{"compound": "LuFeC2", "space_group": "P4/nmm", "method": "PET-OMat-S (machine-learned potential)", "bulk modulus [GPa]": 191}
{"compound": "In3GaAl2Sb6", "space_group": "Cm", "system": "67% unlike-species pairs, Cm ordering", "method": "PET-MAD-S 1.6 (machine-learned potential)", "bulk modulus [GPa]": 45}
{"compound": "Rh3AgCu4", "space_group": "Cm", "method": "SevenNet-0 (machine-learned potential)", "bulk modulus [GPa]": 157}
{"compound": "Co7Pb", "space_group": "I4/mmm", "method": "EAM (force field)", "bulk modulus [GPa]": 150}
{"compound": "nickel monoaluminide", "space_group": "R-3m", "method": "PET-OMat-S (machine-learned potential)", "bulk modulus [GPa]": 136, "measured": "NiAl (Pm-3m): bulk modulus = 166 GPa"}
{"compound": "ZrTa6C7", "space_group": "C2/m", "method": "PET-MAD-S 1.6 (machine-learned potential)", "bulk modulus [GPa]": 252}
{"compound": "Fe7Ir3PdNi3", "space_group": "P4mm", "method": "PET-OMat-S (machine-learned potential)", "bulk modulus [GPa]": 189}
{"compound": "Cu2HgGeS4", "space_group": "P1", "method": "MACE-MPA-0 (machine-learned potential)", "bulk modulus [GPa]": 42}
{"compound": "Ti4IrRh3As4", "space_group": "P-43m", "method": "PBEsol", "bulk modulus [GPa]": 176}
{"compound": "thallium hexafluoroantimonate", "space_group": "R-3m", "system": "initially R-3m", "method": "PET-MAD-S 1.6 (machine-learned potential)", "bulk modulus [GPa]": 20}
{"compound": "NaO2Br", "space_group": "C2/c", "system": "lattice fixed to that of NaO2Cl", "method": "MACE-MPA-0 (machine-learned potential)", "bulk modulus [GPa]": 31}
{"compound": "Pb2NiF6", "space_group": "P-3m1", "method": "PBEsol+U", "bulk modulus [GPa]": 100}
{"compound": "titanium mononitride", "space_group": "P-6m2", "system": "lattice fixed to that of MoN", "method": "PBEsol", "bulk modulus [GPa]": 227, "measured": "unstrained TiN (cubic, Fm-3m): bulk modulus = 325 GPa"}
{"compound": "Rb2CaMgBi2", "space_group": "P-4m2", "method": "PBEsol", "bulk modulus [GPa]": 19}
{"compound": "LaC2", "space_group": "C2/c", "method": "r2SCAN", "bulk modulus [GPa]": 85, "measured": "LaC2 (tetragonal CaC2-type, I4/mmm): bulk modulus = 76.3 GPa (300 K, synchrotron powder XRD in diamond anvil cell)"}
{"compound": "SrMg5P4", "space_group": "P-3m1", "method": "MACE-MPA-0 (machine-learned potential)", "bulk modulus [GPa]": 61}